Simulation summary

Formula; Symmetry; Case; Functional; Remark; Result; experiment
Na3Mg2H7; I4/mmm, no. 139; -; r2SCAN + spin-orbit coupling; -; "spin splitting of the valence band 0.00 meV; valence-band spin-splitting strength α_v 0.00 eV Å; CB spin splitting 0.00 meV; conduction-band spin-splitting coefficient α 0.00 eV Å"; -
LaY3Sb4; Cmmm; -; DFT-HSE06; -; calculated VBM–CBM gap 0.0 eV; -
Y3Cu4Zn4; Immm, no. 71; -; DFT-r2SCAN; -; "imaginary dielectric function ε_2 (interband only) at 3 eV 8.4; imaginary dielectric function ε_2 (interband only) at 5 eV 5.7"; -
YAu4Sn2; R-3m; -; DFT-r2SCAN; -; "electron occupation of the 5p subshell per tin atom 3.0; band center ε_5p − E_F of occupied Sn states -3.64 eV"; -
Ni2Pt; Cmcm, no. 63; -; DFT-r2SCAN; -; "electron occupation of the 3d subshell per nickel atom 8.8; band center ε_3d − E_F of occupied Ni states -2.18 eV; electron occupation of the 5d subshell per platinum atom 9.0; band center ε_5d − E_F of occupied Pt states -3.91 eV"; -
CaPaNi2P2; P-3m1, no. 164; -; DFT-r2SCAN; -; electronic DOS at the Fermi energy 0.56 per eV per atom; -
Nd4Si2O7Se3; I41/amd, no. 141; -; r2SCAN shifted to the HSE06 gap; 4f levels left out; "photon energy hν at the 1 per micron onset of direct absorption 3.39 eV; calculated blueshift of the absorption onset from the bandgap 0.13 eV; photon energy hν at the 10 per micron onset of direct absorption 3.74 eV; α_direct at λ = 589 nm 0.00 per μm; η_max of an ideal 0.5 μm thick solar cell (direct transitions only) 1.7 %"; -
SrRu2Si2; Fddd; 99Ru Mössbauer spectrum; DFT-r2SCAN; -; "Ru isomer shift relative to Ru metal -0.23 mm/s; quadrupole coupling eQV_zz at the Ru site 0.66 mm/s; electric field gradient V_zz at Ru 8.47 ×10²¹ V/m²; asymmetry parameter η of the Ru EFG tensor 0.12"; -
Y2PtGa2; C2/m, no. 12; -; DFT-r2SCAN; -; electronic DOS at the Fermi energy 0.43 per eV per atom; -
Cs2KAsO4; P21/m, no. 11; -; DFT-r2SCAN; -; "Bader volume averaged over Cs sites 36.1 Å3; Bader volume averaged over K sites 19.2 Å3; Bader volume averaged over As sites 8.0 Å3; Bader volume averaged over O sites 18.5 Å3"; -
BaPdZn; P213; -; DFT-r2SCAN; -; "volume-normalised absorption cross-section of a small spherical particle in water over 400–700 nm 26 μm²/μm³; volume-normalised absorption cross-section of a small spherical particle in water over 700–1350 nm 7.8 μm²/μm³"; -
α-Na2MgPb; -; -; DFT-r2SCAN; -; "electric field gradient V_zz at Na -0.33 ×10²¹ V/m²; asymmetry parameter η of the Na EFG tensor 0.00; unsigned quadrupole coupling constant (QCC) of Na 0.835 MHz; highest nuclear quadrupole resonance frequency of sodium 0.418 MHz; electric field gradient V_zz at Mg 2.61 ×10²¹ V/m²; asymmetry parameter η of the Mg EFG tensor 0.00"; -
scandium(III) selenite; P63/m, no. 176; -; DFT-HSE06; -; calculated VBM–CBM gap 5.7 eV; -
Heusler Co2NbAl; Fm-3m, no. 225; -; r2SCAN + spin-orbit coupling; -; spin magnetization 0.45 T; saturation moment per atom 0.3375 μB
NiTa4S8; P-3m1, no. 164; -; r2SCAN+rVV10; -; absolute local spin moment on Ni including SOC 0.89 μB; -
marcasite-type ruthenium diantimonide; Pnnm, no. 58; -; DFT-r2SCAN; -; "density of states effective mass for electrons 1.3 m0; electron effective density of states (Nc) at 300 K 3.8e+19 cm⁻³; splitting between the lowest and second-lowest conduction bands 0.51 eV; hole effective mass 0.44 m0; m_dh* 0.70 m0; effective density of states for holes at T = 300 K 1.5e+19 cm⁻³"; -